Crystal; Symmetry; System; Theory; Remark; Result; experiment
LaCuO3; Pm-3m; -; DFT (LDA); -; volume per atom 10.8 A^3/atom; LaCuO3 (P4/mmm): volume = 11.59 Å³/atom (diffraction)
MnAgCuAl; F-43m; +2% biaxial strain in the (001) plane; DFT-PBEsol; -; magnetization M 0.90 Bohr magnetons per atom; -
Mn2V3GaS8; R-3m; -; DFT-HSE06; not the ground state; formation energy from the elements -1.22 eV atom⁻¹; -
Ca2LaLuCu2Se6; Pm; -; SevenNet-l3i5 (machine-learned potential); without LO-TO splitting; highest phonon wavenumber at q = 0 (without LO–TO splitting) 188 1/cm; -
Ir2TiCuAl2; P4mm; -; DFT-PBEsol; -; volume per atom 13.9 A^3/atom; -
Fr4NaAg3S4; C2/m; at 1 GPa; DFT-HSE06; -; calculated band-gap energy 2.66 eV; -
Ru4CuAl5; P4/mmm; -; DFT-r2SCAN; -; "unit-cell edge length a 3.014 Å; lattice parameter c 14.56 Å; ρ 7.565 g cm⁻³; mean nearest-neighbour distance 2.556 Å; minimum first-shell coordination distance d_min of Cu 2.609 Å; longest Cu–neighbour distance in the first coordination sphere 3.014 Å"; -
LaPt4In; Cmmm; -; PET-OMat-S (machine-learned potential); -; lowest optical-branch frequency at the BZ center (negative for an imaginary mode) 37.34 1/cm; -
PdNi4Cu4In3; P3m1; at 9 GPa; DFT-r2SCAN; -; volume per atom 12.9 A^3/atom; -
CsTlTcFCl5; P42mc; -; DFT-PBEsol; -; volume per atom 25.8 A^3/atom; -
mitrofanovite Pt3Te4; R-3m; at 1 GPa; DFT-r2SCAN; -; volume per atom 23.9 A^3/atom; Pt3Te4 (R-3m) at ambient pressure: volume = 23.21 Å³/atom (diffraction)
Cd3CaO4; Cmmm; -; DFT-r2SCAN; -; calculated band-gap energy 0.74 eV; -
SrBr2; P63/mmc; -; RPA@r2SCAN; -; formation energy from the elements -2.36 eV atom⁻¹; SrBr2 (P4/n): formation enthalpy = -716 kJ/mol (298 K)
PtCo4Ni3; P3m1; -; DFT-r2SCAN; -; volume per atom 11.5 A^3/atom; -
Nb2AlW12; I4/m; -; DFT-HSE06; -; calculated band-gap energy 0.00 eV; -
YIn2AlN4; C2/m; -; DFT-PBEsol; -; calculated minimum direct energy gap 1.403 eV; -
C2H8IN; C2/m; at 3 GPa; HSE06+D3(BJ); doubtful; m_e* 0.66 m0; -
FePt2Ag; P4/mmm; -; DFT-r2SCAN; -; "DOS near E_F (about ±0.2 eV) 0.554 states/eV per atom; mean magnitude of the group velocity on the Fermi surface 5.736 10⁵ m/s; spin polarization near E_F -49.81 %; maximum local spin moment 3.454 μ_B"; -
AuPbSeF; P4/nmm; on the lattice of AgPbSeF; DFT-r2SCAN; -; bulk modulus B 66 GPa; -
S; C2/c; at 4 GPa; r2SCAN+D3(BJ); -; m_e* 0.77 m0; -
Fe3B; I-42m; -; PET-OMat-S (machine-learned potential); -; "Hill shear modulus 98.42 GPa; Young's modulus E in the Hill approximation 245.8 GPa; single-crystal elastic constant C11 247.7 GPa; single-crystal elastic constant C12 141.9 GPa; single-crystal elastic constant C13 92.71 GPa; single-crystal elastic constant C33 319.5 GPa"; Fe3B (amorphous): Young's modulus = 175.5 GPa (293 K)
Mg3S2Te; P-3m1; -2% axial strain in the [11-20] direction; CHGNet 0.3.0 (machine-learned potential); -; "energy difference ΔE with respect to the unstrained lattice 1.494 meV/atom; uniaxial stress (tension positive) -1.189 GPa"; -
RaAg2SiS4; I222; [010]–[001] shear strain: +1.2%; DFT-HSE06; -; m_e* 0.25 m0; -
CdHgTiSe4; I-4; -; SCAN; doubtful: it includes the strain energy of another functional's geometry; formation energy from the elements -0.69 eV atom⁻¹; -
C26H12F6P2S4; P-1; -; rVV10; -; volume per atom 11.7 A^3/atom; -
K2TiBr4I2; C2/m; -; BEEF-vdW; -; calculated minimum direct energy gap 1.325 eV; -
CdSnAsP; C2; -; DFT-PBEsol; -; DOS near E_F (about ±0.4 eV) 0.095 states/eV per atom; -
Zr4PtGa; I422; -; PET-OMAD-S (machine-learned potential); -; "Hill shear modulus 17.84 GPa; Young's modulus E in the Hill approximation 50.92 GPa; single-crystal elastic constant C11 145.9 GPa; single-crystal elastic constant C12 109.0 GPa; single-crystal elastic constant C13 96.19 GPa; single-crystal elastic constant C33 148.1 GPa"; -
CS2; P42/mnm; at 1.5 GPa; HSE06+BSE; -; "E_b (lowest direct exciton) 1.503 eV; photon energy of the first optically allowed exciton resonance 2.073 eV"; -
Mn3As2O8; P-1; -; DFT-HSE06; not the ground state; calculated band-gap energy 2.71 eV; -
Hf2TaV3C4; P-3m1; on the lattice of Ti2TaV3C4; DFT-HSE06; -; magnetization M 0.28 Bohr magnetons per atom; -
BaSrAl4Se4Te4; C222; -; DFT-PBEsol; -; m_e* 0.38 m0; -